Lattice constant a, by material and method

DyOCl (P4/nmm)
- calculated, PBEsol: 3.861 Å
- measured: 3.911 Å (powder)
- measured: 3.905 Å (neutron powder diffraction at 40 or 80 K)
- measured: 3.92 Å (PbFCl type)
- measured: 3.91 Å (295 K, powder X-ray diffraction)

Tm2O2Se (P-3m1)
- calculated, PBEsol: 3.736 Å
- measured: 3.774 Å (single crystal, 100 K, single-crystal X-ray diffraction)

Tm4NiCd (F-43m)
- calculated, PBE: 13.31 Å
- measured: 13.31 Å (Guinier powder X-ray diffraction)

NaBa4B3N6 (Im-3m)
- calculated, r²SCAN: 7.909 Å
- measured: 7.917 Å (X-ray diffraction)
- measured: 7.917 Å (diffraction)

GdPt2In (P63/mmc)
- calculated, PBEsol: 4.545 Å
- measured: 4.551 Å (X-ray diffraction)

cubic CsO4Cl (F-43m)
- calculated, PBE: 8.083 Å
- calculated, r²SCAN: 7.865 Å
- calculated, HSE06: 7.994 Å
- measured: 7.97 Å (cubic, high-temperature phase, above 220 C)
- measured: 8 Å (H0_5, high-temperature cubic form, above 230 C)

BaCu2Se2 (I4/mmm)
- calculated, PBEsol: 3.99 Å
- calculated, PBE: 4.085 Å
- calculated, HSE06: 4.06 Å
- calculated, r²SCAN: 4.04 Å
- measured: 4.04 Å

hexagonal antiperovskite Ba3NSb (P63/mmc)
- calculated, PBE: 7.624 Å
- calculated, r²SCAN: 7.588 Å
- calculated, HSE06: 7.595 Å
- measured: 7.534 Å (2H, BaNiO3 type)

MgAu2Ga (P63/mmc)
- calculated, r²SCAN: 4.379 Å
- measured: 4.402 Å (297 K, X-ray diffraction)

cubic elpasolite Cs2KYF6
- calculated, LDA: 9.18 Å
- measured: 9.455 Å (single crystal, 293 K, single-crystal X-ray diffraction)

LiIrAl2 (Fm-3m)
- calculated, PBE: 6.041 Å
- calculated, PBEsol: 5.995 Å
- measured: 6.006 Å (diffraction)

brucite (Mg(OH)2)
- calculated, LDA: 3.099 Å
- calculated, PBE0: 3.15 Å
- calculated, PBEsol: 3.151 Å
- calculated, r2SCAN+D3: 3.13 Å
- calculated, PBE: 3.191 Å
- calculated, MS2: 3.143 Å
- calculated, HSE06: 3.15 Å
- calculated, r²SCAN: 3.144 Å
- measured: 3.142 Å (brucite type)
- measured: 3.147 Å (brucite)
- measured: 3.12 Å (CdI2 type (C6))
- measured: 3.14 Å (C6 type)